Simulation summary

| formula | symmetry | system | method | remark | result | observed |
|---|---|---|---|---|---|---|
| LuInSe2 | R3m | +0.5% biaxial strain in the (0001) plane | OFR2 | - | theoretical band gap 0.72 eV | - |
| t-ZrO<sub>2</sub> | - | - | PBEsol | - | softest optical mode frequency at q = 0 (negative if unstable) 114.7 1/cm; mean clamped-ion dielectric constant 5.588; polarization-averaged long-wavelength refractive index 2.364; optical birefringence (extraordinary minus ordinary) -0.130 | electronic permittivity = 4.9 (tetragonal, orientation average); ZrO2 (baddeleyite, P21/c): size of the birefringence = 0.07 (greatest minus least index); ZrO2 (tetragonal, P42/nmc): refractive index = 2.05 (film, visible region, approximate) |
| Li<sub>2</sub>ZnThTe<sub>4</sub> | No. 10 | - | r2SCAN | doubtful | mean clamped-ion dielectric constant 8.803; polarization-averaged long-wavelength refractive index 2.967 | - |
| HgZnS2 | Pmn21 | - | HSE06 | - | theoretical band gap 1.48 eV | - |
| TiPtNiZn | No. 119 | -0.75% uniaxial strain parallel to [100] | LDA | - | theoretical band gap 0.00 eV | - |
| Ag2PbO2 | C2/c | - | PBEsol | without LO-TO splitting | highest Γ-point phonon frequency 481 1/cm | - |
| IrRhIn<sub>2</sub> | No. 123 | - | r2SCAN+SOC | - | average DOS within approximately ±0.4 eV of the Fermi level 0.414 states/eV per atom; mixing energy relative to RhIn and IrIn in the Pm-3m structure -9.129 meV per atom | - |
| HfPtGa | P63/mmc | - | r2SCAN | - | average DOS within approximately ±0.2 eV of the Fermi level 0.539 states/eV per atom | - |
| BaSiF6 | R-3m | - | r2SCAN | - | volume per atom 13.0 Å3/atom | volume = 13.08 Å³/atom (diffraction) |
| HfWGaC | P-3m1 | - | MS1 | - | average DOS within approximately ±0.2 eV of the Fermi level 0.340 states/eV per atom | - |
| HfZrO<sub>4</sub> | No. 119 | -0.75% (001) biaxial strain | DD-r2SCANH | - | theoretical band gap 6.80 eV | - |
| Fr<sub>2</sub>Mn<sub>2</sub>BrCl<sub>5</sub> | No. 38 | - | PBEsol | not the ground state | volume per atom 29.2 Å3/atom | - |
| Ti2GaGe3 | Amm2 | +1.6% biaxial strain in the (001) plane | r2SCAN | - | softest optical mode frequency at q = 0 (negative if unstable) 98.32 1/cm | - |
| Hf<sub>2</sub>CrN<sub>3</sub> | No. 71 | - | r2SCAN+rVV10 | - | theoretical band gap 0.00 eV | - |
| MgAuPdZn | No. 216 | - | HSE06 | doubtful: it includes the strain energy of another functional's geometry | formation enthalpy -0.62 eV atom⁻¹ | - |
| NaLi<sub>3</sub>Se<sub>2</sub> | No. 115 | - | PBEsol | - | bulk modulus B 33 GPa | - |